Calculated properties

Compound; Space group; Case; Functional; Remark; Result; expt.
Nb5Ru; Cmmm; -; r2SCAN; -; V/N 17 Å³ per atom; -
sinoite (Si2N2O); -; -4.5% biaxial strain in the (010) plane; r2SCAN; -; "a-axis length 8.485 Å; b lattice parameter 5.598 Å; unit-cell edge length c 4.638 Å; D_calc 3.021 g/cc; mean distance to the closest neighbouring atom 1.642 Å; min. Si–1NN distance 1.609 Å"; "Si2N2O (Cmc21): a = 8.871, b = 5.491, c = 4.85 Å (diffraction, on the paper's own axes); unstrained Si2N2O (orthorhombic, Cmc21): density = 2.81 g/cm³ (theoretical (full) density)"
WTaAl2; Cmmm, #65; -; r2SCAN; -; "density of states within about 0.2 eV of the Fermi energy 0.557 states/eV per atom; mean magnitude of the group velocity on the Fermi surface 5.956 10⁵ m/s; free-carrier plasma energy averaged over all directions 6.596 eV; directionally averaged resistivity–mean free path product 8.226 10⁻¹⁶ Ω m²"; -
RhPd; P-6m2, #187; -; RPA@r2SCAN; doubtful: it includes the strain energy of another functional's geometry; ΔEf 0.1 eV atom⁻¹; -